Calculations on Rb2Au3Ga2 intermetallic (space group P21/c) with r2SCAN yield a volume of 29.2 Å3/atom.

With the study of doping limits (r²SCAN, against HSE06's band edges), we obtain for NaAlTe2 (space group I4/mcm) an upper limit of the Fermi level under n-type doping, measured down from the CBM of 0.84 eV, a Fermi-level limit for hole doping, measured upward from the top of the valence band of -0.14 eV and a larger of the n-type and p-type doping limits of 0.84 eV.

Calculations on LiLaC2N4 (space group P21/m) with r²SCAN+rVV10 yield a total magnetic moment per atom of 0.00 μB per atom.

With r2SCAN, we obtain for scandium thorium nitride (Sc2ThN3) (space group P-3m1) a calculated density of 7.57 g/cm3, an E_compound − E_competing phases of 147 meV/atom, a cohesive energy of 6.61 eV/atom and a DOS at the Fermi level of 0.24 per eV per atom.

With HSE06, we obtain for lithium metagermanate (space group Cmc21) a theoretical energy gap of 5.60 eV. In experiments on Li2GeO3 (Cmc21), the optical gap is 6.0 eV.

With r2SCAN, we obtain for Co8Al16O (space group F-43m) (no spin) an E_form of -0.34 eV/atom.

With r²SCAN+rVV10, we obtain for Cd4ZnSe5 (space group R3m) a volume of 27.2 Å3/atom.

Calculations on orthorhombic barium disilicide (space group Pnma) with r²SCAN, for its lowest face yield a surface energy of 0.48 J/m2 and an ionization potential of the surface of 3.27 eV.

With r2SCAN, we obtain for the (001) surface plane of UFe4Al8 intermetallic (space group I4/mmm) a specific surface energy of 1.95 J/m2.

Calculations on strontium titanium vanadium oxide (Sr16TiV7O32) (space group P4/mmm) with r²SCAN+U (remark: the magnetic order is undecided) yield a maximum local magnetic moment of 0.79 μB, a J_s of 0.02 T and an energy of the lowest non-ferromagnetic order relative to the ferromagnetic state of -56 meV per magnetic atom.

With PBEsol, we obtain for yttrium silicide (Y8Si11) (space group Imm2) a modulus of rigidity of 68 GPa and a Young's modulus (Y) of 166 GPa.

Calculations on the (10-11) surface plane of Mn3Pd5Sn2 intermetallic (space group R-3m) with r2SCAN yield a specific surface energy of 1.33 J/m2.